In experiments on Ba2TiO4 (P21/c), the volume is 17.65 Å³/atom (diffraction). When barium orthotitanate (space group I4/mmm, tetragonal) is calculated with r²SCAN, the volume is 15.3 Å³/atom.
When spinel magnesium scandium selenide is calculated with r2SCAN+rVV10, the volume is 24.6 Å³/atom.
When Na₆Nb₅SbF₃₆ (space group P1, triclinic) is calculated with optB86b-vdW, the volume is 14.5 Å³/atom.
When K₆Ir₂O₉ (space group Pmmn, orthorhombic) is calculated with r2SCANh, the volume is 17.5 Å³/atom.
We ran r²SCAN on LaNd₂Ir (space group Pnma, orthorhombic) and found that its volume is 30.6 Å³/atom.
Experimentally, NaAlSe2 (C2/c) has a volume of 24.88 Å³/atom (diffraction). When NaAlSe₂ (space group I4̄2d, tetragonal) is calculated with r²SCAN, the volume is 26.1 Å³/atom.
We ran r2SCAN+rVV10 on Na2ZnZrSe4 (space group Cm) and found that its volume is 23.3 Å³/atom.
When CsGa3F8 (space group P4/nmm) is calculated with r2SCAN+rVV10, the volume is 14.8 Å³/atom.